DFT results

CdTi4P4S (I4/mmm); PW91; density of states within about 0.2 eV of the Fermi level: 0.760 states/eV per atom
orthorhombic FeCoPd2 (Cmmm, #65); PBE; density of states within about 0.2 eV of the Fermi level: 0.948 states/eV per atom; mean Fermi velocity: 2.930 10⁵ m/s; spin polarisation near the Fermi level: -70.59 %; largest spin moment on one atom: 3.030 μB; Drude plasma energy (mean over directions): 5.962 eV; resistivity times mean free path, ρλ (mean over directions): 9.108 10⁻¹⁶ Ω m²
rhombohedral SrHfP2 (R-3m, #166); PBEsol; density of states within about 0.2 eV of the Fermi level: 0.155 states/eV per atom; mean Fermi velocity: 5.939 10⁵ m/s; shear modulus (Hill average): 53.77 GPa; Young's modulus (Hill average): 132.8 GPa; elastic constant C11: 148.9 GPa; elastic constant C12: 39.61 GPa
orthorhombic IrNiGeSi (Pmc21, #26), uniaxially strained by +3.6% along [001], zero transverse strain; r2SCAN; density of states within about 0.2 eV of the Fermi level: 0.333 states/eV per atom; uniaxial stress, positive in tension: 11.23 GPa
NiAs-type NiBi (P63/mmc), +1% uniaxial strain along [0001]; PBEsol; density of states within about 0.2 eV of the Fermi level: 0.637 states/eV per atom; mean Fermi velocity: 6.285 10⁵ m/s; energy relative to the unstrained cell: 0.547 meV/atom; uniaxial stress, positive in tension: 0.878 GPa
orthorhombic CoB (Pnma, #62), external pressure of 5 GPa; PBEsol (remark: doubtful); density of states within about 0.2 eV of the Fermi level: 0.181 states/eV per atom
tetragonal VSi2 (I4/mmm, #139), using the WSi2 cell parameters; LDA; density of states within about 0.2 eV of the Fermi level: 0.431 states/eV per atom; mean Fermi velocity: 4.853 10⁵ m/s
trigonal B2NAs (P-3m1, #164); PBEsol; density of states within about 0.2 eV of the Fermi level: 0.096 states/eV per atom
cubic Fe7Ru (Im-3m, #229); r2SCAN; density of states within about 0.2 eV of the Fermi level: 0.813 states/eV per atom; spin polarisation near the Fermi level: -51.85 %; largest spin moment on one atom: 2.826 μB
monoclinic IrNi3Ge2Si2 (Pm, #6); PBE; density of states within about 0.2 eV of the Fermi level: 0.296 states/eV per atom
HfMoC2 (P4/mmm), on the lattice of TaMoC2; PBEsol; density of states within about 0.2 eV of the Fermi level: 0.375 states/eV per atom; mean Fermi velocity: 6.982 10⁵ m/s
cubic K2InGaCl6 (Fm-3m, #225), using the K2AuGaCl6 cell parameters; PBEsol (remark: doubtful); density of states within about 0.2 eV of the Fermi level: 0.049 states/eV per atom
Ru3Cu4Al3 (Pm), at 5 GPa; revTPSS; density of states within about 0.2 eV of the Fermi level: 0.527 states/eV per atom
monoclinic NiFe (P2/m, #10); PBE; density of states within about 0.2 eV of the Fermi level: 0.809 states/eV per atom; spin polarisation near the Fermi level: -59.05 %; largest spin moment on one atom: 2.654 μB [observed: Fe0.5Ni0.5 (alloy, Fm-3m): ordered moment = 2.54 μB (single crystal, for Fe, 300 K, disordered, neutron scattering)]
rhombohedral MnCo3 (R-3m, #166), -1.5% (0001) biaxial strain; PBE; density of states within about 0.2 eV of the Fermi level: 1.126 states/eV per atom; mean Fermi velocity: 2.879 10⁵ m/s; spin polarisation near the Fermi level: -39.90 %; largest spin moment on one atom: 2.689 μB [observed: unstrained Co0.75Mn0.25 (alloy, Fm-3m): ordered moment = 0.6 μB (for Co, average moment)]
TbCo2Ni3 (Cmmm), +1% biaxial strain in the (100) plane; PBEsol; density of states within about 0.2 eV of the Fermi level: 1.772 states/eV per atom; spin polarisation near the Fermi level: -73.01 %; largest spin moment on one atom: 5.773 μB; energy relative to the unstrained cell: 2.255 meV/atom; mean in-plane stress, positive in tension: 2.659 GPa